Computed values

* Ta5C3S4 [P3m1]: DFT (PBE) magnetic moment 0.00 μB/atom
* CoAsO₄ [#149]: r2SCAN+U (remark: the magnetic order is undecided) magnetic moment 0.00 μB/atom
* Ti₉O [#8]: DFT (PBE) magnetic moment 0.00 μB/atom
* NaPdCrF6 [R3]: r2SCAN+U magnetic moment 0.00 μB/atom
* tetragonal ErLiO₂: DFT (r2SCAN) (remark: 4f moments left out) magnetic moment 0.00 μB/atom
* Cs2PtBi2 [Cmcm]: r2SCAN+rVV10 (remark: the magnetic order is undecided) magnetic moment 0.00 μB/atom
* IrFeLaO₆ [#149]: r2SCAN+U magnetic moment 0.00 μB/atom
* InAuSe₂ [#72]: r2SCAN+rVV10 magnetic moment 0.00 μB/atom
* bismuth manganite [#160]: r2SCAN+U+rVV10 magnetic moment 0.80 μB/atom [expt.: BiMnO3 (monoclinic distorted perovskite, C2/c): saturation moment per atom 0.784 μB (magnetization)]
* SnPd₂K₂ [#164]: DFT (r2SCAN) magnetic moment 0.00 μB/atom
* AgK₂Sb [#63]: DFT (r2SCAN) magnetic moment 0.00 μB/atom
* SnFeSr₂O₆ [#87]: r2SCAN+U magnetic moment 0.40 μB/atom
* Cu₄Os₃Ti₅ [#123]: DFT (PBE) magnetic moment 0.00 μB/atom
* rubidium perchlorate [#82]: r2SCAN+rVV10 magnetic moment 0.00 μB/atom
* BaRa₂PoO₆ [#225]: hybrid DFT (HSE06) magnetic moment 0.00 μB/atom
* K3SbS3 [P63]: DFT (PBE) magnetic moment 0.00 μB/atom
* PdMn₄ [#139]: DFT (r2SCAN) magnetic moment 0.00 μB/atom
* PdZnCl₆ [#146]: r2SCAN+rVV10 magnetic moment 0.00 μB/atom
* TiFe₃O₅ [#1]: r2SCAN+U magnetic moment 0.89 μB/atom
* MoVCl₄ [#13]: r2SCAN+U+rVV10 magnetic moment 0.00 μB/atom
* Ag2AlTe2I [I-4m2]: r2SCANh magnetic moment 0.00 μB/atom
* Ir₄Os₂Hf₂B [#44]: DFT (r2SCAN) magnetic moment 0.00 μB/atom
* Ho5Ni3Be [C2/m]: DFT (r2SCAN) (remark: 4f moments left out) magnetic moment 0.00 μB/atom
* VMgS₂ [#166]: hybrid DFT (HSE06) magnetic moment 0.00 μB/atom
* Bi₂Ca₆As [#189]: DFT (r2SCAN) magnetic moment 0.33 μB/atom
* Ga₂Au₂Sb [#194]: DFT (r2SCAN) magnetic moment 0.00 μB/atom
* KTaS3 [P21/m]: r2SCAN+rVV10 magnetic moment 0.00 μB/atom
* AgPdMg [#164]: DFT (r2SCAN) magnetic moment 0.00 μB/atom
* Co₂FeMn₄ [#139]: DFT (r2SCAN) magnetic moment 0.00 μB/atom
* γ-Ti₃Na₂Cl₈: DFT (PBE) magnetic moment 0.00 μB/atom
* AlZn₂CsTe₄ [#3]: DFT (PBE) magnetic moment 0.00 μB/atom
* AgLaAs₂ [#44]: r2SCAN+rVV10 magnetic moment 0.00 μB/atom